{"formula": "MnFe₃Ga(010)", "sg": "P2₁/m", "xc": "DFT-r2SCAN", "surface energy [J m⁻²]": 1.91}
{"formula": "Sr21La6O26", "sg": "Fm-3m", "xc": "DFT-r2SCAN", "remark": "only rough, in a semimetal", "ω_p,mid/ω_p,max (principal values)": 1}
{"formula": "ZnAl₁₀O₁₆", "sg": "R3m", "xc": "Boltzmann equation in the hybrid HSE06", "off-diagonal fraction κ_OD/κ_L at 300 K from phonon Boltzmann transport at the HSE06 level [%]": 6.55, "max/min LTC anisotropy at 300 K (DFT-HSE06 + BTE)": 1.01, "phonon thermal conductivity κ_ph in the direction where it is lowest, from the Boltzmann equation with HSE06 at 300 K [W/m-K]": 21.46, "mean frequency-normalised phonon linewidth at 300 K from HSE06 Boltzmann transport [%]": 0.81, "average κ_L at 300 K (HSE06, BTE) [W/m-K]": 21.59, "isotropically averaged κ_ph for 20 nm grains at 300 K at the HSE06 level [W/m-K]": 5.3}
{"formula": "WSb₂O₆", "sg": "Fmm2", "xc": "DFT-r2SCAN", "cell volume per atom [Å3/atom]": 14.2, "lab value": "WSb2O6 (P-1): volume = 14.04 Å³/atom (295 K, diffraction)"}
{"formula": "DyInI3Br", "sg": "P21/c", "xc": "DFT-HSE06", "remark": "4f levels left out", "calculated smallest direct band-gap energy E_g,dir [eV]": 3.22, "calculated band gap with SOC [eV]": 3.14}
{"formula": "Mo₂RuAl₄B₂", "sg": "I4̄m2", "xc": "DFT-r2SCAN", "bulk modulus B_0 [GPa]": 209}
{"formula": "Sc₂ZrN₃", "sg": "P3̄m1", "xc": "DFT-r2SCAN", "shear modulus G [GPa]": 174, "E [GPa]": 416}
{"formula": "AuGaSi₂Sb₄", "sg": "I4̄", "xc": "DFT-r2SCAN", "net magnetization [μB per atom]": 0.00}
{"formula": "Nb₅MoInSn", "sg": "Pmm2", "xc": "DFT-r2SCAN", "bulk modulus B_0 [GPa]": 174}
{"formula": "LiLuMo₂O₈", "sg": "I4̄", "xc": "DFT-r2SCAN", "net magnetization [μB per atom]": 0.00}
{"formula": "Er₃BiMgSe₃", "sg": "Pm3̄m", "xc": "r2SCAN+rVV10", "remark": "4f moments left out", "net magnetization [μB per atom]": 0.00}
{"formula": "LaZnAl₃", "sg": "I4mm", "xc": "DFT-r2SCAN", "density ρ [g/cm^3]": 4.66, "formation energy with respect to competing phases [meV atom⁻¹]": -16, "cohesive energy (E_coh) [eV atom⁻¹]": 3.71, "Fermi-level density of states [per eV per atom]": 0.27}
{"formula": "YAsO₃", "sg": "P2₁/c", "xc": "r2SCAN+rVV10", "maximum acousto-optical figure of merit n⁶p²/(ρv³) for longitudinal sound waves [10⁻¹⁵ s³/kg]": 11.62, "largest Brillouin scattering figure of merit n⁷p²/ρv [10⁻⁹ m² s/kg]": 318, "pressure coefficient of the mean refractive index [10⁻³ per GPa]": 21.03, "maximum stress-optic coefficient [per TPa]": 8.37}
{"formula": "BiCuS2", "sg": "Pnma", "xc": "derived from AMSET without the carriers' screening of phonons (r2SCAN's bands fitted to HSE06's, with spin-orbit coupling), and from the phonons' Boltzmann equation (r2SCAN+rVV10)", "ZT_max (n-type, T = 600 K, κ_ph scaled from 300 K)": 0.6}
{"formula": "Li₂PbMg₃O₆", "sg": "C2/m", "xc": "DFT-HSE06", "calculated smallest direct band-gap energy E_g,dir [eV]": 3.75}
{"formula": "Bi₂PTe₃Br₃", "sg": "P31m", "xc": "DFT-HSE06", "calculated smallest direct band-gap energy E_g,dir [eV]": 1.52}
{"formula": "Ti4NbN4", "sg": "I4/m", "xc": "DFT-PBEsol", "density ρ [g/cm^3]": 6.01, "formation energy with respect to competing phases [meV atom⁻¹]": 27, "Fermi-level density of states [per eV per atom]": 0.49}
{"formula": "CuTaSe₂", "sg": "P6₃mc", "xc": "r2SCANh", "net magnetization [μB per atom]": 0.00}
{"formula": "Zn(NH₂)F", "sg": "Pna2₁", "xc": "DFT-r2SCAN", "density ρ [g/cm^3]": 3.39, "formation energy with respect to competing phases [meV atom⁻¹]": -26, "cohesive energy (E_coh) [eV atom⁻¹]": 3.40}
{"formula": "strontium hafnium oxide", "sg": "R3̄c", "xc": "DFT-r2SCAN", "r2SCAN electronic dielectric constant": 4.08}
{"formula": "RuIn3", "sg": "P42/mnm", "xc": "DFT-r2SCAN", "max. principal κ_L (300 K, BTE, r2SCAN) [W/m-K]": 3.99}
{"formula": "Ca2MgN2", "sg": "P21/c", "xc": "Boltzmann equation in r2SCAN", "proportion of κ_L due to wave-like phonon tunnelling at 300 K (Boltzmann equation, r2SCAN) [%]": 8.56, "max-to-min anisotropy ratio of the phonon thermal conductivity at 300 K from r²SCAN BTE calculations": 1.71, "minimum principal component of κ_ph(300 K) from the BTE at the r²SCAN level [W/m-K]": 5.02, "r2SCAN BTE mode-averaged phonon linewidth normalized by frequency at 300 K [%]": 2.53, "lattice thermal conductivity (κ_xx + κ_yy + κ_zz)/3 at 300 K in r2SCAN [W/m-K]": 6.9}
{"formula": "Fe₅AlS₈", "sg": "R3̄m", "xc": "DFT-r2SCAN", "shear modulus G [GPa]": 41, "E [GPa]": 106}
{"formula": "Be₃CoS₄", "sg": "P4̄3m", "xc": "DFT-r2SCAN", "density ρ [g/cm^3]": 2.88, "formation energy with respect to competing phases [meV atom⁻¹]": 43, "cohesive energy (E_coh) [eV atom⁻¹]": 4.49}
{"formula": "boron nitride", "sg": "Imm2", "xc": "DFT-r2SCAN", "formation enthalpy [eV atom⁻¹]": -1.26, "lab value": "BN (hexagonal, P63/mmc): formation enthalpy = -252.5 kJ/mol (298 K)"}
{"formula": "copper(II) niobate", "sg": "P2₁/c", "xc": "r2SCAN+U, with HSE06's ε∞", "low-frequency dielectric constant": 29.5, "lab value": "CuNb2O6 (phase not stated): static permittivity = 17.1 (ceramic, microwave frequency)"}
{"formula": "PaFeSb", "sg": "F4̄3m", "xc": "DFT-r2SCAN", "formation enthalpy [eV atom⁻¹]": -0.32}
{"formula": "CsAl(CN2)2", "sg": "P4122", "xc": "DFT-r2SCAN", "density ρ [g/cm^3]": 2.71, "formation energy with respect to competing phases [meV atom⁻¹]": -40, "cohesive energy (E_coh) [eV atom⁻¹]": 5.47}
{"formula": "K₃BaYZrSb₄", "sg": "P1", "xc": "DFT-r2SCAN", "calculated Kane energy parameter of the lowest vertical band-to-band transition [eV]": 0.08}
{"formula": "BiCuO₂", "sg": "P2₁/m", "case": "temperature: 300, mass of: Bi, mass: 75.0", "xc": "Boltzmann equation in PET-MAD, on a structure that the potential relaxed and DFT didn't, with Bi's mass set to 75", "coherence fraction κ_C/κ_L at 300 K (MLIP, BTE, one element's mass changed) [%]": 5.32, "4ph share of the total scattering rate of heat-carrying phonons at 300 K (phonon BTE with an ML potential, mass substitution on one element) [%]": 8.4, "κ-weighted median phonon MFP at 300 K with mass substitution on one element (Boltzmann transport, ML force field) [nm]": 30.8, "lattice thermal conductivity along the a axis at 300 K from the Boltzmann transport equation using a machine learning interatomic potential, with the mass of one element altered [W/m-K]": 5.69, "lattice thermal conductivity along the b axis at 300 K from the Boltzmann transport equation using a machine-learning potential with the atomic mass of one element changed [W/m-K]": 6.29, "c-axis κ_L at 300 K (MLIP, phonon BTE, one element's mass modified) [W/m-K]": 3.92}
{"formula": "NaSiB₃", "sg": "R3̄m", "xc": "DFT-r2SCAN", "density ρ [g/cm^3]": 2.35, "formation energy with respect to competing phases [meV atom⁻¹]": -63, "cohesive energy (E_coh) [eV atom⁻¹]": 5.02}
{"formula": "SbSiTe₃(0001)", "sg": "R3̄", "xc": "r2SCAN+rVV10", "surface energy [J m⁻²]": 0.14}